DFT (PBE) gives wurtzite-stannite Cu2CdGeS4 (Pmn21) a calculated largest E_g near the Fermi energy of 0.348 eV and a calculated electronic gap between occupied and empty levels of 0.348 eV. In experiments on it, the band gap is 2.0 eV (wurtz-stannite, 300 K, average or recommended value).

PET-MAD-S 1.6 (machine-learned potential) predicts that the (11-20) facet of ordered Hf0.5Zr0.5C (R-3m) (8.2 Å thick) has a surface energy of 3.66 J m-2.

DFT (PBEsol) gives ε-Cu3Sn (Pmmn) a DOS within ~0.4 eV of E_F of 0.258 states/eV per atom.

DFT (PBEsol) predicts that AlGa2B3N6 (Cm) has a hole conductivity effective mass (directional harmonic mean) of 0.632 m_e, a Voigt–Reuss–Hill shear modulus of 138.6 GPa, a Young's modulus (Voigt–Reuss–Hill average) of 350.4 GPa, a highest Γ-point phonon frequency of the simulation cell of 1054 1/cm, a GaBN2–AlBN2 mixing energy (R3m endmembers as reference) of -2.681 meV atom⁻¹ and an isotropic Poisson ratio (VRH) of 0.265.

PBE+D3(BJ) predicts that a 2D sheet of TaWS4 (Pmma) (number of layers: 2) has a cleavage energy of 0.59 J m-2.

MACE-MPA-0 (machine-learned potential) gives a neutral beryllium vacancy (V_Be) (site 3 of 10) in Be24HfMn (C2/m) (26 atoms per supercell, pure elements as reference) an E_f of 1.23 eV.

GFN1-xTB (tight binding) gives AlGaP2 (P-4m2) a highest Γ-point phonon frequency of the simulation cell of 368.2 1/cm and an AlP–GaP mixing energy (F-43m endmembers as reference) of -46.37 meV atom⁻¹.

DFT (PBE) gives ordered In0.5Al0.5Sb (R3m) a cell parameter a of 4.545 angstrom, a c-axis length of 22.28 angstrom, a density of 4.815 g cm⁻³, a nearest-neighbor distance averaged over all atoms of 2.740 angstrom and a minimum atomic pair distance r_min of 2.692 angstrom.

WC gives the (100) facet of ordered Cd0.6Hg0.4Se0.2Te0.8 (I-4m2) (9.3 Å thick) (remark: doubtful: it includes the strain energy of another functional's geometry) a surface energy of 0.29 J m-2.

HSE06@PBE predicts that ordered Cd0.75Mg0.25S0.5Se0.5 (Cmm2) has a calculated largest E_g near the Fermi energy of 2.078 eV and a calculated electronic gap between occupied and empty levels of 2.078 eV.

HSE06@PBE predicts that the (110) facet of zinc-blende AlSb (8.8 Å thick) has an ionization potential of 5.17 eV. As measured, it has an ionisation energy of 5.22 eV ((110) face).

r2SCAN+SOC predicts that Au substituting for Ni in NiSi (Pmmn) (1 in 16) has a DOS within ~0.4 eV of E_F of 0.318 states/eV per atom.

DFT (PBE) gives ordered W0.5Mo0.5 (Cmmm) a DOS within ~0.2 eV of E_F of 0.539 states/eV per atom.

DFT (LDA) predicts that the (100) facet of TiPtSi2 (Pmn21) (7.1 Å thick) (remark: doubtful: it includes the strain energy of another functional's geometry) has a surface energy of 1.60 J m-2.

PET-OMat-S (machine-learned potential) gives CoFe (R-3m) a V/N of 11.3 Å³/atom. Measurements on CoFe (Pm-3m) find a volume of 11.66 Å³/atom (diffraction).

DFT (PBE) gives the (010) facet of ordered In0.5Ga0.5P0.5As0.5 (Pm) (14.2 Å thick) a CBM depth below vacuum of 3.88 eV.

rSCAN predicts that the (100) surface of GaAl4As5 (Imm2) (8.0 Å film) has an ionization potential of 5.62 eV.

PBEsol+D3(BJ) gives a 2D sheet of 1T-SnSe2 (1-layer) an effective mass of electrons of 0.31 m_e.

PET-OMat-S (machine-learned potential) predicts that GaAl2B3As6 (Cm) has a Voigt–Reuss–Hill shear modulus of 60.89 GPa, a Young's modulus (Voigt–Reuss–Hill average) of 148.2 GPa, a highest Γ-point phonon frequency of the simulation cell of 605.3 1/cm and a GaAl5As6–GaB5As6 mixing energy (Cm endmembers as reference) of 96.82 meV atom⁻¹.

DFT (r2SCAN) gives PdPt3Ge2Si2 (Pm) a DOS within ~0.4 eV of E_F of 0.242 states/eV per atom.

PBE+D3(BJ) gives Nb4FeSe8 (C2/m) a DOS within ~0.4 eV of E_F of 0.505 states/eV per atom.

DFT (LDA) predicts that the (110) facet of cubic InN (3.6 Å thick) has a CBM depth below vacuum of 4.71 eV. Experiment gives InN (P63mc) an electron affinity of 5.8 eV (approximate).

LAK predicts that ScSb3Te6 (Cm) has a calculated electronic gap between occupied and empty levels of 0.171 eV.

HSE03 predicts that a neutral zirconium vacancy (V_Zr) in tetragonal ZrO2 (supercell size: 24 atoms) (remark: doubtful) has a total magnetic moment per cell of 4 μB.

DFT (PBEsol) predicts that the (100) facet of double perovskite Sr2MgWO6 (I4/m) (11.1 Å thick) has a calculated band gap of 1.88 eV. Experiment gives bulk Sr2MgWO6 (I4/m) an optical gap of 3.6 eV (onset of absorption, approximate).

DFT (PBE) gives the (11-20) facet of ordered In0.8Al0.2P0.4As0.6 (R3m) (8.5 Å thick) a nearest-neighbor distance averaged over all atoms of 2.543 angstrom, a height difference between the highest and lowest nuclei in the film of 7.235 angstrom and a minimum atomic pair distance r_min of 2.371 angstrom.

DFT (PBE) gives the (010) facet of Ga2AlN3 (Imm2) (14.2 Å thick) (remark: doubtful: it includes the strain energy of another functional's geometry) a surface energy of 1.78 J m-2.

SevenNet-l3i5 (machine-learned potential) predicts that the (11-20) facet of AgCrSe2 (R3m) (3.8 Å thick) has a surface energy of 0.34 J m-2.

DFT (LDA) gives ReO3 (R-3m) a density of 7.374 g cm⁻³. In the lab, ReO3 (Pm-3m) shows a density of 7.43 g/cm³.

DFT (PBE) gives the (100) facet of Hf4ZnSi (I422) (13.2 Å thick) a surface energy of 2.16 J m-2.

PW91 gives the (11-20) facet of CuInO2 (R3m) (5.1 Å thick) a DOS within ~0.2 eV of E_F of 0.464 states/eV per atom.

PBEsol+D3 gives the (11-20) facet of ordered HgS0.5Se0.5 (P3m1) (6.5 Å thick) a surface energy of 0.41 J m-2.